Crystal & Symmetry & System & Method & Remark & Result & expt. \\
\hline
Cs3TlIn2O6 & C2/m & - & DFT-LDA & doubtful & directionally averaged hole effective mass (harmonic mean) 1.736 m_e & - \\
PdAu$_{2}$Zn$_{2}$ & R-3m & (0001) biaxial strain, ε = -1% & DFT-LDA & - & DOS near E$_{F}$ (about ±0.2 eV) 0.219 states/eV per atom & - \\
CsCl-type ScZn & - & - & GGA-PBEsol & - & DOS near E$_{F}$ (about ±0.2 eV) 0.961 states/eV per atom; average v$_{F}$ 3.355 10⁵ m/s; G$_{VRH}$ 47.72 GPa; Young's modulus (Voigt–Reuss–Hill average) 120.2 GPa; elastic stiffness c11 117.1 GPa; elastic stiffness c12 66.53 GPa & - \\
Mg$_{3}$Zn$_{2}$Te$_{5}$ & I-4m2 & keeping the Cd$_{3}$Zn$_{2}$Te$_{5}$ lattice & HSE & - & theoretical band-gap energy 2.48 eV & - \\
Ti$_{2}$Sn & P6$_{3}$/mmc & - & GGA-PBEsol & - & lowest zone-centre optic mode frequency (negative when imaginary) 66.25 1/cm & - \\
GaNbO$_{4}$ & F-43m & - & Hartree-Fock & - & theoretical band-gap energy 13.62 eV & - \\
LaBiO$_{2}$I$_{2}$ & P4mm & - & SevenNet-l3i5+D3(BJ) (machine-learned potential) & - & lowest zone-centre optic mode frequency (negative when imaginary) 44.66 1/cm & - \\
NiTi & P2$_{1}$/m & - & GGA-PBEsol & doubtful: it relaxed to a cell whose proportions differ from the given one's by over 8% & volume per atom 13.3 A^3/atom & volume = 13.73 Å³/atom (diffraction) \\